Computed values

We ran r²SCAN+rVV10 on orthorhombic C6H4Ag2N8 [Pna2_1, no. 33] and found that its average volume per atom is 11.0 A^3/atom. As measured, it has a volume of 11.56 Å³/atom (298 K, diffraction).